DFT results

r2SCANh gives scheelite-type CaWO4 a formation energy from the elements of -2.9 eV per atom. As measured, it has a formation enthalpy of -1645.2 kJ/mol (single crystal, 298 K).
r²SCAN gives Ba3SrMg2Te2O12 [R3m] an ion-clamped dielectric constant of 3.67, a frequency of the lowest Γ-point optical mode of 84 1/cm and a frequency of the highest optical mode at the Γ point (LO–TO splitting included) of 753 1/cm.
AMSET without the carriers' screening of phonons (r2SCAN's bands fitted to HSE06's, with spin-orbit coupling) predicts that ordered Mg0.5Hg0.5Se [Pmn21] has a μ_e (AMSET, 600 K) of 75 cm²/(V s), an AMSET-calculated power factor (PF) at 600 K, maximised over electron concentration of 2.6 μW/(cm K²), an AMSET-predicted Seebeck coefficient α at 600 K for 10¹⁹ cm⁻³ electron doping of -158 μV/K, a maximum figure of merit zT under electron doping at 600 K using an assumed lattice thermal conductivity of 0.14, a μ_e (AMSET, 600 K, second-best axis) of 72 cm²/(V s) and a 1/τ_POP (electrons, pure crystal, 600 K) of 143.2 per ps.
r2SCAN with the coupling to phonons predicts that Sc3Ge7 [Cmmm] has a Sommerfeld constant from r2SCAN with any spin-orbit coupling correction included of 11.16 mJ/(mol K²).
HSE predicts that Mg2CdO3 [Cmc21] has a calculated E_g^dir of 3.55 eV, a crystal density of 4.42 g/cm3 and a formation energy with respect to competing phases of 62 meV atom⁻¹.
r²SCAN gives TiNb3O6 [R-3] a calculated energy band gap of 0.7 eV.
r²SCAN predicts that LiPd6Al [Fm-3m] has a phonon-limited resistivity at room temperature along the most conductive direction (r2SCAN) of 24.14 μΩ-cm, a ρ_max/ρ_min over crystal directions in r2SCAN of 1.00, a Ziman resistivity ρ_e-ph at T = 77 K (r²SCAN) of 4.84 μΩ-cm, a phonon-limited TCR at room temperature of 0.348 % per K, a r2SCAN Drude scattering time τ at room temperature of 10.4 fs and a r2SCAN plasma frequency of 4.41 eV.
r²SCAN gives Hf2In4C5 [R-3m] a B_0 of 133 GPa.
r2SCAN with the coupling to phonons gives Sr2Pd3As3 [Immm] a Sommerfeld constant from r2SCAN with any spin-orbit coupling correction included of 8.66 mJ/(mol K²).
r2SCANh gives Bi6MoO12 [P21] a formation energy from the elements of -1.4 eV per atom.
r2SCAN+rVV10 predicts that Sr3P4 [Fdd2] has an atomic volume of 26 Å³ per atom. In experiments on Sr3P4 (Fdd2), the volume is 25.90 Å³/atom (diffraction).
r²SCAN predicts that SnVO4(021) surface [Cmmm] has a vacuum work function of 4.8 eV.
r²SCAN gives Fe2CoAl(112) surface [Immm] a surface energy of 2.3 J/m^2.
Boltzmann equation in r2SCAN+rVV10, with Bi's mass set to 103 predicts that BiRhS [P213] (temperature: 300, mass of: Bi, mass: 103.0) has a directionally averaged κ_L at room temperature from the r2SCAN phonon BTE with one element's mass altered of 17.09 W m-1 K-1, a lattice thermal conductivity along the most conductive direction at room temperature (BTE, r2SCAN, atomic mass of one element changed) of 17.09 W m-1 K-1, a r2SCAN BTE phonon thermal conductivity κ_ph in the direction of poorest heat conduction at room temperature, with one element assigned a different mass of 17.09 W m-1 K-1, a r2SCAN-BTE phonon thermal conductivity anisotropy factor (highest/lowest direction) at room temperature after changing the atomic mass of one element of 1.00, an isotopically pure average lattice thermal conductivity at room temperature (r2SCAN, BTE, one element's mass changed) of 17.12 W m-1 K-1 and an average frequency-normalised phonon broadening at room temperature from Boltzmann transport in r2SCAN with a modified mass for one element of 0.37 %.
r2SCAN+rVV10 predicts that ZnGa2TeSe3 [P2/m] has a crystal density of 5.40 g/cm3, a formation energy with respect to competing phases of 96 meV atom⁻¹ and a cohesion energy of 3.21 eV per atom.
r²SCAN predicts that AgZn2BO4 [I-42m] has a calculated energy band gap of 0.9 eV.
r2SCAN, harmonic predicts that Ba2Pt3Ge5 [Ibam] has a lowest zone-center optical phonon frequency from r2SCAN (imaginary modes shown as negative) of 10 1/cm, a highest Γ-point phonon frequency without LO-TO splitting (r2SCAN) of 209 1/cm, a lowest cell-doubling phonon frequency (r2SCAN, negative if imaginary) of -19 1/cm, a max. imag. phonon freq. (r2SCAN, listed as negative, 0 if none) of -19 1/cm and a highest r2SCAN phonon frequency of 209 1/cm.
r²SCAN gives Li2ThCl6 [P-31m] a formation energy from the elements of -2.3 eV per atom.
r²SCAN gives In11S16 [P-4m2] a B_0 of 53 GPa.
HSEsol gives sulvanite Cu3NbSe4 [P-43m] an atomic volume of 22 Å³ per atom.
r²SCAN gives the (321) surface of Mg4AgZn [I422] a surface energy of 0.9 J/m^2.
r²SCAN predicts that AuCu3-type YIn3 has an elastic shear modulus of 28 GPa and an elastic modulus of 72 GPa.
r²SCAN gives Ti8C5 [R-3m] a room-temperature resistivity of 44 μΩ-cm.
r²SCAN predicts that scheelite-type LuAsO4(001) surface has a surface energy of 0.9 J/m^2.
r²SCAN gives Sc5SiSe4 [I4/m] a crystal density of 4.61 g/cm3, a formation energy with respect to competing phases of 4 meV atom⁻¹, a cohesion energy of 5.16 eV per atom and a N(E_F) of 0.48 per eV per atom.
r²SCAN gives In2Te2S(130) surface [Imm2] an ionization potential of 6.0 eV.
r²SCAN predicts that Fe2Ni3(001) surface [I4/mmm] has a surface energy of 2.4 J/m^2.
r²SCAN predicts that ZrFe4Si2 [Pnnm] has a B_0 of 149 GPa.
r²SCAN gives Ca2Ge2As3P(30-1) surface [C2] (remark: perhaps lowered by a distortion) a surface energy of 0.6 J/m^2.
r²SCAN gives Pd2AgAu [R3m] a net magnetization of 0.0 μ_B/atom.
GW (G0W0@r2SCAN) predicts that chalcopyrite-type NaPN2 has a calculated energy band gap of 7.1 eV.
r2SCAN+rVV10 gives Cs3Tl7Bi4 [C2/m] an atomic volume of 37 Å³ per atom.